With vdW-DF2, we obtain for neutral N_i in La3PSe2 [P-3m1, No. 164] (24-atom cell, from the pure elements) (remark: doubtful) a defect formation energy of -1.3 eV.
With LDA, we obtain for Na_K in elpasolite K2LiAlH6 (1 in 8) a calculated widest gap near the Fermi level of 2.093 eV and a calculated gap between filled and empty levels of 2.093 eV.
Calculations on P substituting for Se in stannite Cu2CdGeSe4 [I-42m] (1 in 16) with r2SCAN+SOC (remark: doubtful: it includes the strain energy of another functional's geometry) yield a substitution energy of 0.9 eV.
With r2SCAN, we obtain for VNi5In [P4/mmm, No. 123] a lattice constant a of 3.516 Å and a lattice constant c of 7.331 Å.
Calculations on Zn_Cu (site 2 of 2) in Cu3VS2Te2 [Cmm2, No. 35] (1 in 12) with HSE06 (remark: doubtful: it includes the strain energy of another functional's geometry) yield a substitution energy of -0.1 eV.
Calculations on the TiBi4(101) surface [P4/mcc, No. 124] (8.9 Å film) with r2SCAN (remark: doubtful: it includes the strain energy of another functional's geometry) yield a surface energy of 0.5 J/m².
With PBEsol, we obtain for neutral V_Al (5-fold site) in SrAgAl6 [P4/mmm, No. 123] (32-atom cell, from the pure elements) a defect formation energy of 1.1 eV.
With PET-OMAD-S (machine-learned potential), we obtain for I substituting for Te (site 1 of 2) in NbMo3Se6Te2 [P3m1] (1 in 8) (remark: doubtful: it includes the strain energy of another functional's geometry) a substitution energy of 0.6 eV.
Calculations on the LaSc2Al3(110) surface [P4/mmm, No. 123] (9.8 Å film) with PBEsol yield a density of states within about 0.2 eV of the Fermi level of 0.610 states/eV per atom.
With optB88-vdW, we obtain for neutral Zn_V in VCuZn6 [P4/mmm, No. 123] (32-atom cell) a density of states within about 0.4 eV of the Fermi level of 0.382 states/eV per atom, a spin polarisation near the Fermi level of 10.83 %, a net spin moment of the cell of 2.559 μB and a largest spin moment on one atom of 1.257 μB.
With r2SCAN, we obtain for Ru2Si [Pnma, No. 62] a lattice constant a of 5.263 Å, a lattice constant b of 4.006 Å and a lattice constant c of 7.390 Å.
Calculations on neutral V_In in Mg3Ir2RhIn3 [P-62m, No. 189] (27-atom cell) with r2SCAN yield a density of states within about 0.4 eV of the Fermi level of 0.402 states/eV per atom.
Calculations on the CoAl3(100) surface [P4_2/mnm, No. 136] (15.5 Å film) with HSE06 (remark: doubtful: it includes the strain energy of another functional's geometry) yield a surface energy of 2.1 J/m².
Calculations on wurtzite BP [P63mc] with PBEsol yield a volume of 12 Å³ per atom. In experiments on BP (F-43m), the volume is 11.77 Å³/atom (diffraction).
Calculations on RaMnSbF [P4/nmm, No. 129] with r2SCAN (remark: not the ground state) yield a net moment of 1.2 μB per atom.
Calculations on BaSrLa2V2O8 [Amm2, No. 38] with r2SCAN yield a calculated band gap of 0.0 eV.
Calculations on Al5GaNP3As2 [Pm] with mTASK yield a mean electron mass of 0.28 electron masses.
Calculations on the La8AuZn2(010) surface [C2/m, No. 12] (7.8 Å film) with HSE06 yield a calculated band gap of 0.0 eV.
With SevenNet-l3i5 (machine-learned potential), we obtain for neutral Ru_Pt (next to 8 Al and 2 Cu) in RuPt2CuAl8 [P422, No. 89] (24-atom cell, from the pure elements) a defect formation energy of 0.5 eV.
With PBEsol, we obtain for Se substituting for O (site 1 of 2) in CaNi4O8 [R-3m] (1 in 16) (remark: doubtful: the moment doesn't fit the electron count, so bands are partly filled on this k-mesh) a density of states within about 0.4 eV of the Fermi level of 0.502 states/eV per atom, a spin polarisation near the Fermi level of 32.39 %, a net spin moment of the cell of 3.147 μB and a largest spin moment on one atom of 1.308 μB.
With PBEsol, we obtain for the La4Zn3Ga(11-20) surface [R-3m, No. 166] (5.2 Å film) a work function of 2.9 eV.
Calculations on the (010) surface of V2Se3 [Cm] (15.5 Å film) with PBEsol yield a surface energy of 0.4 J/m².
Calculations on the orthorhombic KCNS(010) surface (13.1 Å film) with r2SCAN yield a surface energy of 0.2 J/m².
With PBEsol, we obtain for the LuTlS2(11-20) surface [R-3m, No. 166] (5.8 Å film) an electron affinity of 3.4 eV.